First-principles data

When cubic BaTiO3 is calculated with DFT-PBE, the volume is 13 Å³ per atom. Experimentally, it has a volume of 13.14 Å³/atom (298 K, diffraction).

When monoclinic SnGeSi2O8 (space group C2, #5) (biaxially strained by +2.4% in the (001) plane) is calculated with DFT-PBEsol, the volume is 16 Å³ per atom.

When trigonal ZrSnS2Se2 (space group P3m1, #156) (under uniaxial strain of +2% in the [1-100] direction) is calculated with DFT (LDA), the volume is 23 Å³ per atom.

We ran revPBE on hexagonal SrFI (space group P63/mmc, #194) and found that its volume is 28 Å³ per atom.

When rhombohedral KBiO2 (space group R-3m, #166) is calculated with DFT (r2SCAN), the volume is 17 Å³ per atom. When KBiO2 (C2/c) is measured, the volume is 18.92 Å³/atom (diffraction).

We ran CHGNet 0.3.0+D3(BJ) (machine-learned potential) on Sr2PbSnO6 (space group C2/m) (+3% biaxial strain in the (001) plane) and found that its volume is 15 Å³ per atom.

We ran PBE+U on orthorhombic FeAlBO4 (space group Pnma, #62) and found that its volume is 9 Å³ per atom.

When Ba2TiSnO6 (space group P4/mmm) is calculated with DFT (LDA), the volume is 13 Å³ per atom.

We ran DFT-PBEsol on rhombohedral ZrSn3S8 (space group R-3m, #166) and found that its volume is 23 Å³ per atom.

We ran DFT-PBE on LuMnNi4In2 (space group R-3m) (+1.6% biaxial strain in the (0001) plane) and found that its volume is 16 Å³ per atom.

We ran MACE-MPA-0 (machine-learned potential) on tetragonal WMoO6 (space group P4/mmm, #123) (at 8 GPa) and found that its volume is 14 Å³ per atom.

When tetragonal In3N2Sb (space group I-4m2, #119) is calculated with MACE-MPA-0 (machine-learned potential), the volume is 21 Å³ per atom.

We ran PBE+D3(BJ) on hexagonal W2MoReS8 (space group P-6m2, #187) (biaxially strained by -1% in the (0001) plane) and found that its volume is 17 Å³ per atom.

When rhombohedral PdAu (space group R-3m, #166) (biaxially strained by -1% in the (10-10) plane) is calculated with EAM (force field), the volume is 16 Å³ per atom.

When orthorhombic CoNi5Cu2Al8 (space group Cmmm, #65) is calculated with PET-OMat-S (machine-learned potential), the volume is 12 Å³ per atom.

We ran PET-MAD-S 1.6 (machine-learned potential) on trigonal Ga6P5As (space group P3m1, #156) and found that its volume is 21 Å³ per atom.